According to MS-PBEl, Se4 Ti5 [I4/m] has a density of states within about 0.2 eV of the Fermi level of 0.716 states/eV per atom. At the HSE06 level, a (101̄0)-oriented Al3 Cu2 Pt1 Zr3 surface [P6̄2m] (film thickness 5.7 Å) shows a density of states within about 0.2 eV of the Fermi level of 0.669 states/eV per atom. According to PBEsol, a (100)-oriented Al1 Ti3 surface [Pmmn] (film thickness 9.2 Å) has a density of states within about 0.2 eV of the Fermi level of 1.295 states/eV per atom. According to vdW-DF2, a (112̄0)-oriented Ag4 Cu1 In1 surface [P3m1] (film thickness 8.8 Å) (remark: doubtful) has a density of states within about 0.2 eV of the Fermi level of 0.428 states/eV per atom. At the r2SCAN level, a (110)-oriented rutile VO₂ surface (film thickness 12.8 Å) shows a density of states within about 0.2 eV of the Fermi level of 0.291 states/eV per atom, a spin polarisation near the Fermi level of 100 % and a largest spin moment on one atom of 1.087 μB. At the HSE06 level, Mo8 V1 [I4/mmm] shows a density of states within about 0.2 eV of the Fermi level of 0.419 states/eV per atom. According to r2SCAN, the (100) surface of Au5Ag2Al [Pbam] (8.4 Å film) has a density of states within about 0.2 eV of the Fermi level of 0.325 states/eV per atom. According to PBEsol+SOC, the (110) surface of TmPd2Sn [Fm-3m] (4.7 Å film) has a density of states within about 0.2 eV of the Fermi level of 2.694 states/eV per atom, a largest spin moment on one atom of 1.113 μB and a largest orbital moment on one atom, in size of 2.110 μB. Experimentally, CePd2In (P63/mmc) has an ordered moment of 0.11 μB (for Ce, In NMR and NQR in the antiferromagnetic state). According to HSE06, CePd2In [P63/mmc] has a density of states within about 0.2 eV of the Fermi level of 1.083 states/eV per atom, a spin polarisation near the Fermi level of 55.49 % and a largest spin moment on one atom of 0.713 μB. According to HSEsol, the (110) surface of Ta2WMo3N4 [P4mm] (8.5 Å film) has a density of states within about 0.2 eV of the Fermi level of 0.268 states/eV per atom. According to mBEEF, a (010)-oriented Hf6 In5 Sb1 surface [Cmmm] (film thickness 13.2 Å) has a density of states within about 0.2 eV of the Fermi level of 0.667 states/eV per atom. At the r2SCAN level, a (100)-oriented Ag1 Ca1 Sr1 surface [I4mm] (film thickness 9.5 Å) shows a density of states within about 0.2 eV of the Fermi level of 0.822 states/eV per atom. At the PBEsol level, C2 In1 Zn1 Zr4 [P6̄m2] shows a density of states within about 0.2 eV of the Fermi level of 0.670 states/eV per atom. According to LDA, Al1 Ca1 Mg1 Pt2 [I4̄m2] has a density of states within about 0.2 eV of the Fermi level of 0.410 states/eV per atom. According to MS0, a (110) film of PtZnIn (about 11 Å thick) (remark: doubtful) has a density of states within about 0.2 eV of the Fermi level of 0.445 states/eV per atom. According to HSE06, Al3 Mn4 [I4/mmm] has a density of states within about 0.2 eV of the Fermi level of 0.521 states/eV per atom. According to HSE06, the (100) surface of Ta2NbW5 [I4/mmm] (9.0 Å film) (remark: doubtful) has a density of states within about 0.2 eV of the Fermi level of 0.445 states/eV per atom. At the LDA (VWN) level, V4 W1 [R3̄m] shows a density of states within about 0.2 eV of the Fermi level of 1.453 states/eV per atom. According to GAM, a (101)-oriented Au2 In1 surface [I4/mcm] (film thickness 9.1 Å) has a density of states within about 0.2 eV of the Fermi level of 0.360 states/eV per atom. According to PBEsol, Mg1 Pd4 Sn2 Sr1 [R3̄m] has a density of states within about 0.2 eV of the Fermi level of 0.446 states/eV per atom, a shear modulus (Hill average) of 32.29 GPa, a Young's modulus (Hill average) of 85.24 GPa, an elastic constant C11 of 166.2 GPa, an elastic constant C12 of 86.37 GPa and an elastic constant C13 of 50.35 GPa. At the PBEsol level, a (112̄0)-oriented In3 Ni1 Pd1 surface [P3̄m1] (film thickness 6.7 Å) (remark: doubtful) shows a density of states within about 0.2 eV of the Fermi level of 0.478 states/eV per atom. At the r2SCAN level, a (001)-oriented Ir2 Rh1 surface [Immm] (film thickness 16.2 Å) shows a density of states within about 0.2 eV of the Fermi level of 1.249 states/eV per atom. According to PBEsol, the (10-10) surface of YRuCo2Ga4 [R-3m] (4.7 Å film) has a density of states within about 0.2 eV of the Fermi level of 0.777 states/eV per atom, a spin polarisation near the Fermi level of -10.79 % and a largest spin moment on one atom of 1.157 μB. According to PBEsol, a (112̄0)-oriented Ge1 Nb1 Ru1 surface [P6̄m2] (film thickness 6.4 Å) has a density of states within about 0.2 eV of the Fermi level of 0.997 states/eV per atom. According to r2SCAN, As1 C2 Ga1 Mn4 [P6̄m2] has a density of states within about 0.2 eV of the Fermi level of 0.379 states/eV per atom, a spin polarisation near the Fermi level of -36.77 % and a largest spin moment on one atom of 2.367 μB. At the HISS level, a (101̄0)-oriented Ir1 Mn5 surface [P6̄2m] (film thickness 7.6 Å) shows a density of states within about 0.2 eV of the Fermi level of 0.532 states/eV per atom. According to LDA, the (100) surface of CoTi2Ge2 [P4/mbm] (9.1 Å film) has a density of states within about 0.2 eV of the Fermi level of 0.612 states/eV per atom. According to HSE06, Mo2 Pt1 Ti3 [P4/mmm] has a density of states within about 0.2 eV of the Fermi level of 0.795 states/eV per atom. At the HSEsol level, Mo1 Rh3 Zn2 [P4/mmm] shows a density of states within about 0.2 eV of the Fermi level of 0.448 states/eV per atom. At the PBEsol level, a (311)-oriented film of Ni1 Si2 (~15 Å thick) shows a density of states within about 0.2 eV of the Fermi level of 0.208 states/eV per atom. At the AM05 level, a (110)-oriented Ca1 Mg1 Y1 Zn1 surface [F4̄3m] (film thickness 7.8 Å) shows a density of states within about 0.2 eV of the Fermi level of 1.099 states/eV per atom. According to HSE06, the (100) surface of HfZrCoSi2 [I-4m2] (5.7 Å film) has a density of states within about 0.2 eV of the Fermi level of 0.281 states/eV per atom, a spin polarisation near the Fermi level of 31.98 % and a largest spin moment on one atom of 1.710 μB.